crystal; space group; system; method; remark; result; measured
trigonal N₃TaTiW; P3; neutral tungsten vacancy, 36-atom cell, from the pure elements; PBEsol; -; formation energy E_f 3.28 eV; -
tetragonal CoNiSi₂Ti(100); I4̄m2; 5.4 Å film; LDA; -; work function φ 4.71 eV; -
monoclinic Co₂Ni₃Si₁₀; C2/m; neutral cobalt vacancy, 45-atom cell; LDA; -; electronic DOS in a window of about ±0.4 eV centered on the Fermi energy 0.247 states/eV per atom; -
orthorhombic Ge₂PdPt; Pmc2₁; -; PBEsol; -; "lattice parameter a 3.643 Å; b-axis length 6.141 Å; length of lattice vector c 5.713 Å; density ρ 11.61 g/cm3; mean nearest-neighbour (NN) spacing 2.484 Å; minimum interatomic distance 2.473 Å"; -
monoclinic ordered Cs₂Sb₁.₅P₁.₅; Cm; -; PET-OMat-S (machine-learned potential); -; V/N 45.3 Å^3/atom; -
rhombohedral CdPbTe₂(112̄0); R3̄m; 9.0 Å film; PBE; -; valence band maximum below the vacuum level 4.81 eV; -
orthorhombic thallium fluoride; Pbcm; -; LDA; -; computed VBM–CBM gap 2.77 eV; -
LaAlO3; I4/mcm; neutral O vacancy (site 1 of 2), 40-atom cell, from the pure elements; SevenNet-0 (machine-learned potential); -; formation energy E_f 7.09 eV; -
triclinic Bi₃SbSeTe₅; P1; germanium-on-antimony substitution, 1 in 4; PET-OMAD-S (machine-learned potential); doubtful: it includes the strain energy of another functional's geometry; substitution energy 0.09 eV; -
VIr3; I4/mmm; Au substituting for Ir (site 2 of 2), 1 in 24; LDA; -; electronic DOS in a window of about ±0.4 eV centered on the Fermi energy 0.804 states/eV per atom; -
trigonal AlGa₂N₃(112̄0); P3m1; 7.9 Å film; HSE06@PBE; -; computed E_g (direct) 3.080 eV; AlGa2N3 (alloy, P63mc): band gap 4.09 eV (film, photoluminescence peak)
orthorhombic AlLa₂PtSi₂(100); Imm2; 8.5 Å film; PBE; -; electronic DOS in a window of about ±0.2 eV centered on the Fermi energy 0.689 states/eV per atom; -
TaNb2V3N6; Amm2; -; PET-OMAD-S (machine-learned potential); -; V/N 9.4 Å^3/atom; -
SbSe₂Te₂V; -; sheet; PBE; doubtful: it includes the strain energy of another functional's geometry; mixing enthalpy ΔH_mix with respect to SbVSe₄ and SbVTe₄ in the same 2D structure 1.240 meV/atom; -
Zr2SO3; Pmn21; -; r2SCAN+D3(BJ)-ATM; -; formation energy from the elements -3.08 eV atom⁻¹; -
Tl3Pb; P63/mmc; (0001) surface, 11.2 Å film; LDA; -; work function φ 4.04 eV; -
monoclinic molybdenum ditelluride; P2₁/m; -; LDA; doubtful: it includes the strain energy of another functional's geometry; formation energy from the elements -0.28 eV atom⁻¹; formation enthalpy -84 kJ/mol (powder, 298.15 K, quoted from O'Hare and Hope)
BiSb3Se4Te2; Pm; -; PBE+D3(BJ); -; V/N 28.5 Å^3/atom; -
orthorhombic ordered Ta₀.₅Nb₀.₅P(010); Imm2; 5.0 Å film; LDA; -; work function φ 4.58 eV; -
CrB-type NiZr(001); -; 6.0 Å film; SevenNet-0 (machine-learned potential); -; surface formation energy 1.66 J m⁻²; -
orthorhombic Hg₂Te₃Zn(010); Imm2; 6.9 Å film; HSEsol; -; valence band maximum below the vacuum level 5.54 eV; -
orthorhombic O₄VW(100); Cmmm; 6.6 Å film; PBE; -; "mean nearest-neighbour (NN) spacing 1.870 Å; film thickness (nucleus to nucleus) 6.269 Å; minimum interatomic distance 1.759 Å"; -
monoclinic HfS₄Sn; C2/m; -; PBEsol; doubtful; electronic DOS in a window of about ±0.2 eV centered on the Fermi energy 0.091 states/eV per atom; -
LaYTa2O8; P2; neutral Ta interstitial, 24-atom cell; PW91; -; "total magnetic moment per cell 1 μB; highest spin magnetic moment among all atomic sites 0.362 μB"; -
trigonal ordered Si₀.₅Ge₀.₂₅Sn₀.₂₅; P3m1; -; RPBE; -; electronic DOS in a window of about ±0.4 eV centered on the Fermi energy 0.077 states/eV per atom; -
GaAlP2; P-4m2; neutral P-on-Al antisite, 32-atom cell; HSE06@PBE; -; computed ε(lowest unoccupied) − ε(highest occupied) 0.451 eV; -
majindeite (Mg₂Mo₃O₈); -; fluorine-on-oxygen substitution (next to 1 Mg and 3 Mo), 1 in 16; PBEsol; doubtful: the cells may differ in a second way, such as a distortion that only some of them made, so their differences needn't come from the stated change; "lattice parameter a 5.776 Å; length of lattice vector c 10.12 Å; ⟨d⟩ from the doped site to its 4 NNs 2.208 Å; relative variation of the volume per atom -0.967 %"; -
tetragonal Co₂NiRuSi₈; P4/mmm; -; PBE; -; V/N 13.5 Å^3/atom; -
NiTi; P21/m; (010) surface, 9.9 Å film; PBEsol; -; electronic DOS in a window of about ±0.2 eV centered on the Fermi energy 0.996 states/eV per atom; -
Sc3AlN4; Pm-3m; -; PBE; -; maximum phonon frequency at Γ (simulation cell) 548.8 cm⁻¹; -
hexagonal hafnium nitride(112̄0); P6₃/mmc; 9.4 Å film; SevenNet-l3i5 (machine-learned potential); -; surface formation energy 1.96 J m⁻²; -
monoclinic ordered H₂Cd₀.₅Zn₀.₅O₂; P2/m; sheet, 2 layers; r²SCAN; -; conduction band minimum below the vacuum level 1.52 eV; -